Simulation summary

Mn$_{2}$AuZn [P4/mmm] (+2% uniaxial deformation along [110]) was studied in DFT-LDA, where its N(E) within ~0.4 eV of E$_{F}$ equals 0.768 states/eV per atom and its maximum local spin moment equals 3.203 Bohr magnetons. Within PBE+U, V$_{3}$TlO$_{7}$ [P2$_{1}$/m] is found to have a volume of 12.6 Å^3/atom. Within DFT (PBE), B2 PdIn (+1% (001) biaxial strain) (remark: without LO-TO splitting) is found to have a maximum zone-center phonon frequency (no LO-TO splitting) of 131 cm⁻¹. Ca$_{2}$SO [P4/mmm] was studied in SevenNet-0 (machine-learned potential), where its E$_{f}$ equals -2.32 eV per atom. SrMgHfTiO$_{6}$ [F-43m] was studied in DFT (PBEsol), where its volume equals 12.5 Å^3/atom. Within DFT-LDA, a sheet of ordered Sn$_{0.5}$Ge$_{0.5}$SSe is found to have a conduction band minimum below the vacuum level of 5.74 eV. Sn$_{2}$GeC$_{5}$ [Pmm2] was studied in DFT (PBE) (remark: doubtful: it includes the strain energy of another functional's geometry), where its E$_{f}$ equals 0.68 eV per atom. MnFe$_{2}$CoNi$_{8}$ [Pmm2] (ε$_{biax}$ = +1.6% in the (010) plane, all other strains zero) was studied in DFT (PBEsol), where its magnetic moment per atom equals 1.32 μ_B/atom. TiTaC$_{2}$ [R-3m] (ε$_{biax}$ = +1% in the (0001) plane, all other strains zero) was studied in DFT (PBEsol), where its computed electronic band gap equals 0.00 eV. hexagonal LiO (+1% uniaxial deformation along [11-20]) was studied in HSE06@PBE, where its computed electronic band gap equals 4.42 eV. Experimentally, unstrained LiO (P63/mmc) has an optical gap of 3.0 eV (powder, 295 K, UV/Vis diffuse reflectance). TiSn$_{2}$SiO$_{8}$ [P-1] was studied in LDA+U, where its volume equals 10.4 Å^3/atom. SnSi$_{4}$CGe$_{4}$ [R3m] was studied in PET-MAD-S 1.6 (machine-learned potential), where its elastic constant C$_{44}$ equals 38.08 GPa, its isotropic Poisson ratio (VRH) equals 0.281, its empirically estimated Vickers hardness equals 6.165 GPa, its polycrystalline longitudinal sound velocity equals 5.547 km/s, its isotropic aggregate V$_{S}$ equals 3.062 km/s and its Θ$_{D}$ (elastic) equals 372.1 K. Within r2SCAN meta-GGA, a sheet of Ga$_{6}$Se$_{5}$S (remark: doubtful) is found to have a conduction band minimum below the vacuum level of 3.61 eV. CsCl-type CsI [Pm-3m] (ε$_{biax}$ = -3.6% in the (110) plane, all other strains zero) was studied in HSE06@PBE, where its computed electronic band gap equals 4.74 eV. As measured, unstrained CsI (Pm-3m) has a band gap of 6.2 eV. Within DFT (PBEsol), Hf2ZrNbO8 [Pmm2] (+1.2% uniaxial strain along [001]) (remark: doubtful) is found to have a N(E) within ~0.4 eV of E$_{F}$ of 0.258 states/eV per atom. cuprite (Cu$_{2}$O) was studied in HSEsol, where its computed smallest valence-to-conduction band gap at the same k-point equals 2.097 eV. Experiment gives it a band gap of 2.1 eV (direct). Within DFT (PBEsol), ZrC [P63/mmc] is found to have a density of 5.687 g/cm^3, an average nearest-neighbor distance of 2.228 Å, a unit cell dimension a of 3.859 Å, a c-axis length of 4.674 Å and a mean Zr-site bond distance (CN = 4) of 2.255 Å. As measured, ZrC (fcc, Fm-3m) has a density of 6.56 g/cm³. GaAl$_{5}$N$_{3}$As$_{3}$ [P3m1] was studied in r2SCAN meta-GGA, where its volume equals 16.1 Å^3/atom. Within DFT (PBEsol), WNbCN [P4/mmm] (in the TiNbCN lattice) is found to have an average nearest-neighbor distance of 2.163 Å and a mean W-site bond distance (CN = 6) of 2.171 Å. Within PBE+D3(BJ), LiGaSSe [P-6m2] is found to have an E$_{f}$ of -0.46 eV per atom. Cs$_{4}$Au$_{6}$S$_{5}$ [P31m] (+1.5% (0001) biaxial strain) was studied in DFT (PBEsol), where its relative change in the (0001) interplanar spacing equals -2.075 %. Within TASK, cubic SrTiO$_{3}$ [Pm-3m] (under 1.5 GPa pressure) is found to have an electron effective mass of 0.64 m_0. As measured, SrTiO3 (Pm-3m) has an electron mass of 1.5 mₑ (a cyclotron mass, at a low temperature, by quantum oscillations, on electron-doped single crystals). SnGeSb$_{2}$Te$_{5}$ [P1] (P1 configuration, 44% heteroatomic pairs) was studied in SevenNet-l3i5 (machine-learned potential), where its volume equals 33.5 Å^3/atom. Within DFT (PBE), Li$_{3}$Bi [P6$_{3}$/mmc] is found to have a computed electronic band gap of 0.37 eV. In the lab, Li3Bi (Fm-3m) shows a band gap of 0.7 eV (thermal gap).